First-principles data

Q: What does hybrid DFT (HSE06) give for Sr substituting for Ba in Ba2Pt8As (Cm) (1 in 6)?
A: The substitution energy E_sub is -0.1 eV.

Q: What does EAM (force field) give for Pt3Ag2 (I4/mmm)?
A: The B_0 is 154 GPa.

Task: estimate the mBEEF result for the (10-10) surface of Y2ScGa6 (P6/mmm) (slab thickness = 19.0 Å).
Answer: work function Φ 4.3 eV

Q: What does DFT (PBEsol) give for the point defect Te(Ti)^{0} in Na2TiTeO6 (R-3) (40-atom supercell)?
A: The calculated largest energy gap near the Fermi level is 0.947 eV and the calculated gap between the highest occupied and lowest unoccupied levels is 0.947 eV.

Q: What does HISS give for RbCdZrF7 (Cmcm)?
A: The calculated largest energy gap near the Fermi level is 8.632 eV and the calculated gap between the highest occupied and lowest unoccupied levels is 8.632 eV.

Task: estimate the MACE-MPA-0 (machine-learned potential) result for H substituting for O (4-fold site) in high-pressure clinoenstatite (MgSiO3) (C2/c) (1 in 24).
Answer: substitution energy E_sub 5.5 eV

Task: estimate the hybrid DFT (HSE06) result for the (100) surface of LaGa2Al4 (Cmmm) (6.3 Å film).
Answer: calculated E_gap 0.0 eV

Q: What does hybrid DFT (HSE06) give for Li3SbNi2O6 (C2/m)?
A: The lattice parameter a is 5.173 Å, the b-axis lattice constant is 8.951 Å, the lattice parameter c is 5.137 Å, the volumetric mass density is 5.279 g/cm³, the nearest-neighbor distance averaged over all atoms is 2.036 Å and the lattice angle β of the conventional cell is 109.7 deg.
Experimentally, it has a = 5.183, b = 8.968, c = 5.158 Å (powder, X-ray diffraction, on the paper's own axes).

Q: What does MACE-MPA-0 (machine-learned potential) give for Ca3CuN2O (P4/mmm)?
A: The elastic stiffness constant C44 is 20.18 GPa, the ν (Hill average) is 0.301, the polycrystalline longitudinal sound velocity is 6.122 km/s, the transverse elastic wave velocity in the polycrystal is 3.267 km/s and the Debye temperature from elastic constants is 438.6 K.

Q: What does hybrid DFT (HSE06) give for X1-Lu2SiO5?
A: The calculated largest energy gap near the Fermi level is 6.282 eV and the calculated gap between the highest occupied and lowest unoccupied levels is 6.282 eV.
Experimentally, Lu2SiO5 (C2/c) has an optical gap of 6.6 eV (8 K).

Q: What does PBEsol+DMFT give for the point defect Pb(Li) in Li3NbO4 (I-43m) (site fraction 1/12)?
A: The largest local d moment surviving at long times in the paramagnet is 0.507 μB and the maximum equal-time d-shell moment is 1.459 μB.

Q: What does hybrid DFT (HSE06) give for the point defect Pd(Ge)^{0} in PdGeTe (P2_13) (24-atom supercell)?
A: The N(E) within ~0.4 eV of E_F is 0.298 states/eV per atom.